First-principles data

MS-PBEl gives Zn2GaSn in Pmma (remark: doubtful: it includes the strain energy of another functional's geometry) a ΔE_f of 0.08 eV/atom.
HSE06 gives Hf3Nb4N7 in C2/m a ΔE_f of -1.43 eV/atom.
PBEsol predicts that BaLaNiO6Sb in Cm, no. 8 (on the lattice of BaLaNiBiO6) has a magnetic moment per atom of 0.20 Bohr magnetons per atom.
B1WC predicts that SeSn6Te5 in C2/m, no. 12 has a theoretical minimum direct energy gap of 0.198 eV.
LDA+U predicts that O2Ta in Fmm2, no. 42 has an average volume per atom of 12.2 Å³/atom. Experimentally, O2Ta (I41/a) has a volume of 11.31 Å³/atom (diffraction).
AM05 gives AuPt3Zn4 in P4/mmm, no. 123 (+1.5% uniaxial strain along [100]) a theoretical E_g of 0.00 eV.
HSE06 predicts that Br2CdO2Sn2 in C2/m, no. 12 has a theoretical minimum direct energy gap of 2.865 eV.
MACE-MPA-0 (machine-learned potential) predicts that Ga2IrZr5 in I4/mmm, no. 139 has an incompressibility of 127 GPa.